DFT results

GFN1-xTB (tight binding) predicts that SiC [R-3m] has an atomic volume of 12 Å^3/atom. When SiC (R3m) is measured, the volume is 10.33 Å³/atom (diffraction). DFT (PBE) gives LaSmCuO4 [I4mm, No. 107] an atomic volume of 14 Å^3/atom. DFT (PBE) gives InGaAlP3 [P3m1] (-2.25% uniaxial strain along [1-100]) an atomic volume of 22 Å^3/atom. r2SCAN meta-GGA predicts that C15 LaNi2 has an atomic volume of 16 Å^3/atom. Measurements on LaNi2 (Fd-3m) find a volume of 16.80 Å³/atom (diffraction). GFN1-xTB (tight binding) gives VN [P4/nmm] (remark: doubtful) an atomic volume of 8 Å^3/atom. As measured, VN (Fm-3m) has a volume of 8.79 Å³/atom (diffraction). DFT (PBEsol) gives LiMgH2 [P4/mmm] (at 10 GPa) an atomic volume of 10 Å^3/atom. PET-OMat-S (machine-learned potential) predicts that EuPd2Sn2 [P4/nmm, No. 129] (biaxial ε_∥ = -1.5%, (100) plane) has an atomic volume of 23 Å^3/atom. DFT (PBE) predicts that HFeO2 [P-1, No. 2] has an atomic volume of 9 Å^3/atom. When HFeO2 (Cmc21) is measured, the volume is 9.32 Å³/atom (diffraction). DFT (PBE) gives Co [Fm-3m] an atomic volume of 11 Å^3/atom. Measurements on Co (Fm-3m) find a volume of 11.13 Å³/atom (diffraction). r2SCAN meta-GGA gives ordered W0.5Mo0.5N [P6_3/mmc, No. 194] (biaxial ε_∥ = +1.5%, (0001) plane) an atomic volume of 10 Å^3/atom. DFT (PBEsol) predicts that AuCu6 [R-3m, No. 166] (-0.5% uniaxial strain parallel to [0001]) has an atomic volume of 12 Å^3/atom. DFT-LDA gives ordered AlP0.25Sb0.5As0.25 [Pmm2, No. 25] an atomic volume of 25 Å^3/atom. DFT (PBE) predicts that ScMn6Sn6 [P6/mmm, No. 191] has an atomic volume of 17 Å^3/atom. MACE-MPA-0 (machine-learned potential) gives NaCl-type SnSb (+0.5% uniaxial strain parallel to [001]) an atomic volume of 29 Å^3/atom. Measurements on unstrained SnSb (Fm-3m) find a volume of 28.79 Å³/atom (diffraction). DFT-LDA gives Pt3Pd4NiSi8 [Pm, No. 6] (at a pressure of 12 GPa) an atomic volume of 13 Å^3/atom. DFT (PBEsol) gives Fe5Pt2Ni3 [P4/mmm] (+0.5% biaxial strain in the (001) plane) an atomic volume of 12 Å^3/atom. DFT (PBEsol) predicts that LuFe6Ge3Si3 [P-6m2] has an atomic volume of 13 Å^3/atom. DFT (PBEsol) predicts that ordered Sn0.25Ge0.375Si0.375 [P3m1, No. 156] has an atomic volume of 24 Å^3/atom. DFT (PBE) predicts that hexagonal WO3 [P6/mmm, No. 191] has an atomic volume of 15 Å^3/atom. In experiments on it, the volume is 14.99 Å³/atom (diffraction). PET-OMat-S (machine-learned potential) gives monoclinic NiWO4 (biaxial ε_∥ = -0.75%, (001) plane) an atomic volume of 11 Å^3/atom. As measured, unstrained NiWO4 (P2/c) has a volume of 10.65 Å³/atom (diffraction). PET-OMat-S (machine-learned potential) gives Ti3Mo3Al2C4 [P3m1] (at 5 GPa) an atomic volume of 12 Å^3/atom. MACE-MPA-0 (machine-learned potential) predicts that CeNO4 [Cmcm, No. 63] has an atomic volume of 17 Å^3/atom. DFT (PBE) predicts that In2AlN3 [P3m1, No. 156] (biaxial ε_∥ = +1%, (0001) plane) has an atomic volume of 14 Å^3/atom. DFT-LDA predicts that ZrTaNbN3 [C2/c, No. 15] (+0.5% uniaxial strain parallel to [001]) has an atomic volume of 11 Å^3/atom.